Simulation summary

Task: estimate the PBEsol result for Mg$_2$SeTe (space group I$\bar{4}$2d).
Answer: calculated direct band gap 2.254 eV

Q: What does HISS give for Ba4Zr3O10 (space group I4/mmm)?
A: The calculated direct band gap is 5.777 eV, the polycrystalline shear modulus in the Voigt-Reuss-Hill approximation is 83.18 GPa, the Hill-averaged Young's modulus is 210.1 GPa, the C11 is 293.5 GPa, the C12 is 77.07 GPa and the C13 is 81.86 GPa.

Q: What does PBEsol give for MgCd$_2$HgSe$_4$ (space group I$\bar{4}$2m) (+2.4% (001) biaxial strain)?
A: The calculated direct band gap is 0.472 eV.

Q: What does r2SCAN+D3(BJ) give for GaAl$_5$P$_5$As (space group Cm) (+2% (001) biaxial strain, out-of-plane dimension fixed)?
A: The calculated direct band gap is 2.172 eV.

Q: What does HSE06 give for Zn$_2$Cd$_4$SeTe$_5$ (space group P3m1) (+1.5% (0001) biaxial strain)?
A: The calculated direct band gap is 1.373 eV, the strain energy E$_s$ is 3.546 meV per atom and the mean in-plane stress (negative in compression) is 1.160 GPa.

Q: What does HSE06+D3(BJ) give for Sn$_2$SSe$_3$ (space group Pm)?
A: The calculated direct band gap is 1.556 eV.

Task: estimate the DD-RSH-CAM result for CdZnSeTe (space group R3m) (-0.8% (10$\bar{1}$0) biaxial strain).
Answer: calculated direct band gap 1.776 eV

Task: estimate the HSE06 result for Ce3P4 (space group R-3m).
Answer: calculated direct band gap 0.409 eV

Task: estimate the LDA result for silver tetracyanoborate (space group P$\bar{4}$3m) (-3% axial strain along [001] at fixed cross-section).
Answer: calculated direct band gap 4.263 eV

Q: What does PBEsol give for sodium bisulfide (space group I4/m) (+1.2% (001) biaxial strain)?
A: The calculated direct band gap is 2.816 eV.

Q: What does HSE06 give for InAlBP$_3$ (space group Cm)?
A: The calculated direct band gap is 1.456 eV.

Task: estimate the M06-SX result for CaZrN2 (space group R-3m).
Answer: calculated direct band gap 2.440 eV

Task: estimate the HISS result for HgZn$_3$STe$_3$ (space group R3m).
Answer: calculated direct band gap 0.869 eV and directional harmonic mean hole mass ⟨1/m$_h$*⟩⁻¹ 0.253 m0

Q: What does HLE16 give for SrAlInSnO$_6$ (space group R3) (-1% (11$\bar{2}$0) biaxial strain)?
A: The calculated direct band gap is 4.119 eV.

Task: estimate the HSE06 result for Al3PAs2 (space group P63mc).
Answer: calculated direct band gap 2.667 eV

Q: What does GW (G0W0@r2SCAN) give for C$_2$H$_3$AgClN (space group P2$_1$/m) (at a pressure of 6 GPa)?
A: The calculated direct band gap is 4.938 eV.

Task: estimate the HISS+SOC result for Mg$_2$Nb$_2$O$_7$ (space group C2/m).
Answer: calculated direct band gap 6.164 eV and directional harmonic mean hole mass ⟨1/m$_h$*⟩⁻¹ 1.443 m0

Experiment gives unstrained TaNO (C2/m) a smallest direct gap of 2.59 eV (powder, optical).
Q: What does HSE06 give for TaNO (space group C2/m) (+2.4% (100) biaxial strain, out-of-plane dimension fixed)?
A: The calculated direct band gap is 3.323 eV.

Task: estimate the r2SCAN+SOC result for GaAl$_2$BN$_4$ (space group R3m).
Answer: calculated direct band gap 3.720 eV

Q: What does HSE06 give for Ga2BN2P (space group Imm2) (+2% uniaxial strain along [001], other dimensions held)?
A: The calculated direct band gap is 2.258 eV.

Q: What does HSE06 give for K$_2$ThGeSeS$_3$ (space group Pm) (keeping the K$_2$ThSnSeS$_3$ lattice)?
A: The calculated direct band gap is 2.905 eV.

Task: estimate the HSE06 result for TiSiC2 (space group P3m1) (at 6 GPa).
Answer: calculated direct band gap 1.706 eV

Task: estimate the HSE06 result for calcium selenogallate (space group P$\bar{4}$2m).
Answer: calculated direct band gap 2.135 eV

Task: estimate the HSE06 result for BeCdZn2Se4 (space group R3m).
Answer: calculated direct band gap 2.110 eV and directional harmonic mean hole mass ⟨1/m$_h$*⟩⁻¹ 0.409 m0